Computed values

[GGA-PBEsol] YCo3 (#166), -2.4% (0001) biaxial strain, out-of-plane dimension fixed: average nearest-neighbour interatomic distance = 2.477 angstrom, minimum distance from Y to its nearest neighbors = 2.754 angstrom, maximum first-shell bond length around yttrium = 3.351 angstrom
[GGA-PBE] PtPdFe2 (#47): D_calc = 12.32 g cm⁻³, average nearest-neighbour interatomic distance = 2.687 angstrom, lattice parameter a = 2.720 angstrom, lattice parameter b = 3.760 angstrom, c lattice constant = 5.446 angstrom, mean distance d_avg of the 12 nearest atoms from the Fe site = 2.701 angstrom
[MS2] CaMg2Sb2 (#164), -0.75% equibiaxial strain in (0001): strain energy = 0.933 meV per atom, ⟨σ∥⟩ (tension positive) = -0.753 GPa
[LAK] LiLu4InS8 (#216): calculated bandgap energy = 1.69 eV
[rev-vdW-DF2] GeBiSbS4 (#160): formation enthalpy = -0.36 eV per atom
[MACE-MPA-0 (machine-learned potential)] AgAl3 (#221): V/N = 16.7 Å³/atom
[PET-OMAD-S (machine-learned potential)] beta-tridymite SiO2 (P63/mmc), -3% biaxial strain in the (11-20) plane: V/N = 16.6 Å³/atom [measured: unstrained SiO2 (P63/mmc): volume = 15.23 Å³/atom (diffraction)]
[PET-OMAD-S (machine-learned potential)] InGa3Al3Sb7 (#8) (remark: without LO-TO splitting): maximum zone-center phonon frequency (no LO-TO splitting) = 316 cm^-1
[PBE+D3(BJ)] BiSbS2I2 (#31), uniaxial [100] strain of +0.5%: calculated bandgap energy = 1.57 eV
[GGA-PBEsol] LaRhGe3 (#107), +2.4% equibiaxial strain in (110): density of electronic states g(E) within roughly 0.2 eV on either side of the Fermi level = 0.316 states/eV per atom, strain energy = 12.57 meV per atom, ⟨σ∥⟩ (tension positive) = 4.208 GPa
[PBE0] BaSc2ZrO6 (#123): calculated bandgap energy = 3.22 eV
[GGA-PBEsol] Cu3Au-type PtNi3: net magnetization = 0.59 μB per atom [measured: saturation moment per atom = 0.38 μB (Cu3Au type (L1_2), ordered, annealed, ordered; extrapolated to 0 K)]
[GGA-PBE] B5N4P (#160), -4.5% equibiaxial strain in (0001): density of electronic states g(E) within roughly 0.2 eV on either side of the Fermi level = 0.098 states/eV per atom, strain energy = 43.31 meV per atom, ⟨σ∥⟩ (tension positive) = -24.12 GPa
[HSE06@PBE] In4SeS3 (#156): calculated minimum vertical band gap = 1.355 eV
[GGA-PBE] HfMoO5 (#31), uniaxial [010] strain of +1.2% (remark: doubtful): hole effective mass (harmonic mean over directions) = 1.667 m0
[GGA-PBE] PtNi7Ge7Si (#8): calculated bandgap energy = 0.00 eV
[GGA-PBE] Al6PAs3Sb2 (P3m1), at 6 GPa: V/N = 23.2 Å³/atom
[rev-vdW-DF2] GeBi4Te7 (P-3m1): D_calc = 7.493 g cm⁻³, average nearest-neighbour interatomic distance = 3.081 angstrom, lattice parameter a = 4.389 angstrom, c lattice constant = 23.94 angstrom, mean distance d_avg of the 6 nearest atoms from the Bi site = 3.174 angstrom [measured: density = 7.638 g/cm³ (trigonal, calculated from X-ray cell), a = 4.36, c = 23.92 Å (powder XRD)]
[GGA-PBEsol] TiZr2Ta5Si4 (#35), uniaxial [010] strain of -2%: V/N = 16.2 Å³/atom
[PBEsol+D3] NaNO2 (#44): calculated bandgap energy = 2.30 eV [measured: optical gap = 3.14 eV (293 K)]
[PBE0@PBE] Zn8S7Se (#156): calculated minimum vertical band gap = 3.662 eV
[HSE06@PBE] Mg2ZnO3 (#164), +3% axial strain along [0001] at fixed cross-section: calculated bandgap energy = 4.36 eV
[HSE06@PBE] GeSi2N4 (#6), uniaxial [001] strain of -1%: calculated minimum vertical band gap = 4.989 eV
[rev-vdW-DF2] SnGe4STe4 (#160), -1.5% equibiaxial strain in (11-20) (remark: doubtful): hole effective mass (harmonic mean over directions) = 0.096 m0
[r2SCAN+D4] zincblende CdSe (#216): V/N = 28.6 Å³/atom [measured: CdSe (P63mc): volume = 28.05 Å³/atom (diffraction)]
[DFT-LDA] SiSn (#51), -0.8% equibiaxial strain in (001) (remark: without LO-TO splitting): maximum zone-center phonon frequency (no LO-TO splitting) = 422 cm^-1
[PET-OMat-S (machine-learned potential)] VW4Ge3Si7 (#8): Voigt–Reuss–Hill shear modulus = 141.3 GPa, Young's modulus E in the Hill approximation = 340.0 GPa
[r2SCAN+rVV10] ZrSn3S3Se5 (#156): hole effective mass (harmonic mean over directions) = 0.848 m0
[optB88-vdW] W2MoReSe8 (#6): density of electronic states g(E) within roughly 0.4 eV on either side of the Fermi level = 0.316 states/eV per atom
[revTPSS] VFe2 (P-3m1): net magnetization = 0.70 μB per atom
[PET-OMAD-S+D3(BJ) (machine-learned potential)] SnSi7C8 (#160): lowest optical phonon frequency at Γ (imaginary shown as negative) = 72.92 cm^-1
[LAK] Ga3NPAs (#8): calculated bandgap energy = 0.45 eV